DFT results

Within PBE, V5Bi4Sb5 [P4/n] is found to have a volume of 21.8 Å³/atom.

SnGeSiS6 [Cc] (-2% biaxial strain in the (001) plane) was studied in r2SCAN, where its volume equals 24.0 Å³/atom.

Within optB88-vdW, Ti2SiGe [P-6m2] (-2.4% biaxial strain in the (0001) plane) is found to have a volume of 17.4 Å³/atom.

Within MACE-MPA-0 (machine-learned potential), MnCuSb [I-4m2] is found to have a volume of 19.0 Å³/atom.

PbRbI2Br [P4/mmm] was studied in PBE, where its volume equals 48.9 Å³/atom.

Within PBEsol, Pd3AuCu4 [Pmm2] (-2% uniaxial strain along [001]) is found to have a volume of 13.3 Å³/atom.

SnSi4Ge5 [I-4] was studied in LDA, where its volume equals 21.7 Å³/atom.

AlGa2As3 [Imm2] (+1.5% biaxial strain in the (001) plane) was studied in PET-OMAD-S (machine-learned potential), where its volume equals 23.1 Å³/atom.

Within PBE, tungsten mononitride (WN) [I4/mmm] (+2.4% biaxial strain in the (001) plane) is found to have a volume of 12.5 Å³/atom. In the lab, unstrained WN (P-6m2) shows a volume of 10.23 Å³/atom (diffraction).

Within r2SCAN, hexagonal dipalladium silicide (-3% biaxial strain in the (0001) plane) is found to have a volume of 13.9 Å³/atom. Experimentally, unstrained Pd2Si (P-62m) has a volume of 13.94 Å³/atom (diffraction).

Sn5Se2Te3 [R-3m] was studied in LDA, where its volume equals 28.2 Å³/atom.

Within PBEsol, ThB6 [Pm-3m] (-0.8% biaxial strain in the (001) plane) is found to have a volume of 9.6 Å³/atom. Experimentally, unstrained ThB6 (Pm-3m) has a volume of 9.80 Å³/atom (diffraction).

wurtzite mercury(II) telluride was studied in SCAN, where its volume equals 34.2 Å³/atom. Experimentally, HgTe (F-43m) has a volume of 34.01 Å³/atom (diffraction).

Fe4Mn [I4/mmm] (-2% biaxial strain in the (001) plane) was studied in CHGNet 0.3.0 (machine-learned potential), where its volume equals 10.4 Å³/atom.

Within SCAN, Ta [Fm-3m] is found to have a volume of 18.1 Å³/atom. In experiments on Ta (P-421m), the volume is 18.44 Å³/atom (295 K, diffraction).

Within PBE, Al2W [Cmmm] is found to have a volume of 15.3 Å³/atom.

Ni2La2I [P-6m2] was studied in PBEsol, where its volume equals 24.9 Å³/atom.

HfCdMgGeO6 [R3] was studied in PBEsol, where its volume equals 11.0 Å³/atom.

Ni2IrPtSi4 [Pm] was studied in PBEsol, where its volume equals 13.2 Å³/atom.

Ba2PbTi3O9 [P-3m1] was studied in r2SCAN+rVV10, where its volume equals 12.4 Å³/atom.

Sc3Y2N5 [R-3m] (-1% uniaxial strain along [0001]) was studied in PET-OMAD-S (machine-learned potential), where its volume equals 12.3 Å³/atom.

AgMgB2 [P-6m2] (at 6 GPa) was studied in PBE, where its volume equals 12.2 Å³/atom.

Within PBE, Ge3Si3N8 [R3] (-0.75% uniaxial strain along [0001]) is found to have a volume of 10.6 Å³/atom.

ε-tantalum(III) nitride [P-62m] (-1.5% biaxial strain in the (0001) plane) was studied in AM05, where its volume equals 10.9 Å³/atom. As measured, unstrained TaN (P-62m) has a volume of 11.34 Å³/atom (diffraction).

SnSi7C8 [R3m] (+1% uniaxial strain along [11-20]) was studied in PBE, where its volume equals 11.3 Å³/atom.

Within MACE-MPA-0 (machine-learned potential), NiRuSi4 [R-3m] is found to have a volume of 14.4 Å³/atom.

Within r2SCAN+D3(BJ), MoWS4 [P-6m2] (+1% uniaxial strain along [0001]) is found to have a volume of 18.1 Å³/atom.

HgCd5S5Se [P31m] was studied in PBEsol+D3, where its volume equals 24.8 Å³/atom.

ScNaRbCsF6 [P4/nmm] was studied in PBEsol, where its volume equals 16.4 Å³/atom.

Within PET-OMAD-S (machine-learned potential), caesium lead triiodide (CsPbI3) [Pm-3m] is found to have a volume of 48.7 Å³/atom. Experiment gives CsPbI3 (Pnma) a volume of 44.39 Å³/atom (293 K, diffraction).

Mn2Ti [P63/mmc] (-0.75% biaxial strain in the (0001) plane) was studied in PET-OMat-S (machine-learned potential), where its volume equals 12.5 Å³/atom. When unstrained Mn2Ti (P63/mmc) is measured, the volume is 13.27 Å³/atom (diffraction).

Within PET-OMAD-S (machine-learned potential), Pb2GeSiO8 [Pmmm] is found to have a volume of 11.6 Å³/atom.